DFT results

We ran r2SCAN+D3(BJ)-ATM on WS2 (space group P63/mmc) and found that its cell volume per atom is 18 A^3/atom. In the lab, it shows a volume of 17.68 Å³/atom (diffraction).